Computed values

| compound | symmetry | case | method | remark | atomic volume [Å³/atom] | observed |
|---|---|---|---|---|---|---|
| BaCu3 | R-3m | - | DFT-HSE06 | - | 22.3 | - |
| Gd3ZrO | P-4m2 | -4.5% uniaxial strain along [001] | DFT-PBEsol | - | 21.8 | - |
| ordered ZnS0.25Se0.5Te0.25 | R3m | - | DFT-HSE06 | - | 23.7 | - |
| HfTe | I41md | - | SCAN | - | 22.9 | - |
| Ag2AsPN4 | I-4 | - | vdW-DF3-opt1 | - | 11.8 | - |
| ordered Si0.5Ge0.1Sn0.4 | I-4m2 | at 2 gigapascals | DFT-r2SCAN | - | 25.3 | - |
| wolframite-type MgWO4 | P2/c | (001) biaxial strain, ε = +1.6% | PET-OMAD-S (machine-learned potential) | - | 11.2 | unstrained MgWO4 (P2/c): volume = 10.98 Å³/atom (diffraction) |
| Cu2CdGeTeSSe2 | Cm | - | HISS+SOC | - | 23.5 | - |
| InCuS2 | P3m1 | - | DFT-r2SCAN | - | 19.3 | InCuS2 (I-42d): volume = 21.22 Å³/atom (diffraction) |
| Ca3SnTe4 | Pm-3m | - | SG4 | - | 31.3 | - |
| AgCuAl2O4 | P-6m2 | - | DFT-PBEsol | - | 10.5 | - |
| Co3In2Ge2 | Immm | - | DFT-PBEsol | - | 14.8 | - |
| FeTaO4 | F222 | - | DFT-PBEsol | - | 12.2 | - |
| LaAgZn2 | Fm-3m | - | rSCAN | - | 20.7 | - |
| CdPbSnS3 | Pmn21 | - | DFT-r2SCAN | - | 24.2 | - |
| Hg3BiClI2 | Pm | - | r2SCAN+D4+SOC | - | 36.7 | - |
| ordered BeZn0.5Cd1.5Te3 | P1 | - | DFT-HSE06 | - | 29.3 | - |
| YMn2Si2 | Fmmm | - | DFT-HSE06 | doubtful | 17.9 | - |
| ordered Sn0.75Ge0.25O | R3 | - | DFT-HSE06 | - | 17.3 | - |
| NbWSSe3 | P3m1 | - | HSE06+D3(BJ) | - | 19.1 | - |
| CaIn2PbI3Br3 | P1 | - | DFT (LDA) | doubtful: it relaxed to a cell whose proportions differ from the given one's by over 8% | 36.2 | - |
| cristobalite-type AlPO4 | I-4 | -2% biaxial strain in the (001) plane | MS-PBEl | - | 15.7 | unstrained AlPO4 (P3221): volume = 12.88 Å³/atom (298 K, diffraction) |
| TiPt2Se4Te2 | P-3m1 | -1% uniaxial strain along [11-20] | rVV10 | - | 23.9 | - |
| Tl2ZnF4 | I4/mmm | - | rev-vdW-DF2 | - | 17.0 | - |